Compound	Space group	System	Method	Remark	Result	observed
CdHgBe3Se5	Imm2	-	PET-MAD-S 1.6 (machine-learned potential)	-	modulus of rigidity (Hill average) 32.20 GPa; Hill-averaged Young's modulus 82.59 GPa; Poisson's ratio (Voigt–Reuss–Hill average) 0.282; v_L (polycrystal) 4.321 km s⁻¹; transverse acoustic velocity v_T in polycrystalline form 2.379 km s⁻¹; Debye temperature from elastic constants 284.1 K	-
Cd4Hg2STe5	P3m1	+1% uniaxial strain along [0001]	MACE-MPA-0 (machine-learned potential)	-	volume 35.4 Å³ per atom	-
SnSe	-	sheet	PET-OMat-S (machine-learned potential)	-	ΔE_f -0.41 eV per atom	-
GeTi3O8	P-4m2	-	DFT-PBEsol	-	volume 11.2 Å³ per atom	-
hcp Ir	P63/mmc	under 15 GPa	WC	-	theoretical band gap E_g 0.00 eV	Ir (phase not stated) at ambient pressure: band gap = 0 eV (metallic, no gap)
ZrSiO4	P-4m2	-	MACE-MPA-0 (machine-learned potential)	-	volume 10.6 Å³ per atom	ZrSiO4 (I41/amd): volume = 10.90 Å³/atom (diffraction)
MnFe2Co	P-6m2	-	DFT-PBE	doubtful	D(E) averaged from about 0.2 eV below to about 0.2 eV above E_F 1.155 states/eV per atom; mean Fermi speed 3.040 10⁵ m/s; spin polarization around the Fermi energy -13.67 %; highest spin moment of any atom 1.332 μB; direction-averaged Drude plasma frequency 5.574 eV; in-plane Drude plasma frequency 5.753 eV	-
Ta4SeTe	-	two-dimensional structure, in-plane uniaxial ε = +2.25%, ⊥ shortest lattice translation, other dimensions kept constant	DFT-PBE	-	mean NN distance 2.825 Å; thickness d from the bottommost to the topmost atom 7.447 Å; shortest Se nearest-neighbour distance 2.731 Å; maximum first-shell Se–neighbour separation r_max 2.825 Å	-
SbNb2AsO10	Pm	at the lattice parameters of SbNb2VO10	DFT-PBEsol	doubtful	D(E) averaged from about 0.4 eV below to about 0.4 eV above E_F 0.100 states/eV per atom	-
NbTa5IrPt	Pmm2	at the lattice parameters of NbMo5IrPt	revPBE	-	D(E) averaged from about 0.2 eV below to about 0.2 eV above E_F 0.663 states/eV per atom	-
CuRu2P2I2	F-43m	+0.5% [111] uniaxial strain	DFT-PBE	-	D(E) averaged from about 0.4 eV below to about 0.4 eV above E_F 0.439 states/eV per atom; E(ε) − E(0) 0.110 meV per atom	-
ZrSiC2	P3m1	-	DFT-PBE	-	ΔE_f -0.07 eV per atom	-